First-principles data

Crystal	Symmetry	System	Method	Remark	net magnetic moment μ [μ_B/atom]	expt.
orthorhombic GdO3Ti	-	-	r²SCAN+SOC	doubtful: the cells may be in different spin or electronic states, so their differences needn't come from the stated change	1.59	saturation moment per atom 1.216 μB (single crystal, 5 K, vibrating-sample magnetometry at 9 T)
CoNi11Zn4C2	Fmmm	-	PBEsol	-	0.07	-
BaIrO6Pd	No. 149	(11-20)-oriented surface, 10.5-Å-thick slab	BEEF-vdW	-	0.00	-
NbCo2	P63/mmc	(10-10) surface, 8.2 Å film	r2SCAN	-	1.22	-
Mn3Rh2Se8	No. 12	-	HISS	not the ground state	0.85	-
BrCoTe	No. 59	-	vdW-DF	-	0.00	-
AgCl6CrTl2	No. 12	(010)-oriented surface, 13.8-Å-thick slab	mBEEF	-	0.30	-
MnIrCoAl	F-43m	(110) surface, 6.2 Å film	HSE06	-	1.48	-
FeO6Pd2	No. 162	-	LDA+U	-	0.22	-
Se4TeV	No. 12	sheet, layer count 4	rVV10	-	0.18	-
HfO9Ru2Sr3	No. 164	-	HSE06	-	0.27	-
1T''-vanadium ditelluride	-	sheet, 1 monolayer	HSE06+D3(BJ)	-	0.52	-
Hf2Co2Au	P4/mbm	(100) surface, 3.5 Å film	LDA	-	0.22	-
BrCaFeO2	No. 12	-	HSE06	-	1.00	-
AuFe16Ir	No. 12	-	HSE06	-	2.57	-
MnPt4Ni5	P4/m	(101) surface, 9.2 Å film	vdW-DF-cx	-	0.80	-